First-principles data

[WC] alpha-Sn (space group Fd-3m): average volume per atom = 34.7 A^3/atom [measured: volume 34.19 Å³/atom (diffraction)]
[MACE-MPA-0 (machine-learned potential)] ZnMg3S4 (space group P4/mmm, No. 123): average volume per atom = 17.5 A^3/atom
[GGA-PBEsol] EuC6 (space group P63/mmc): average volume per atom = 10.8 A^3/atom
[r2SCAN+D4] beta-InSe (space group P63/mmc, No. 194), biaxially strained by -0.8% in the (0001) plane: average volume per atom = 29.6 A^3/atom
[GGA-PBE] Ge3Si5 (space group P3m1, No. 156): average volume per atom = 21.5 A^3/atom
[GGA-PBEsol] AlGaNP (space group P3m1, No. 156): average volume per atom = 15.0 A^3/atom
[TPSS] SrCsI3 (space group Pm-3m, No. 221): average volume per atom = 54.8 A^3/atom
[SevenNet-l3i5 (machine-learned potential)] Heusler FeCo2Ge (space group Fm-3m): average volume per atom = 11.8 A^3/atom
[GGA-PBEsol] In2PSb (space group P3m1, No. 156): average volume per atom = 29.7 A^3/atom
[GGA-PBE] V3Sc4As3 (space group P63mc, No. 186): average volume per atom = 18.5 A^3/atom
[GGA-PBE] AlInCd3O6 (space group R3m, No. 160), at p = 10 GPa: average volume per atom = 13.7 A^3/atom
[PET-OMat-S (machine-learned potential)] SnSi7C8 (space group R3m): average volume per atom = 11.2 A^3/atom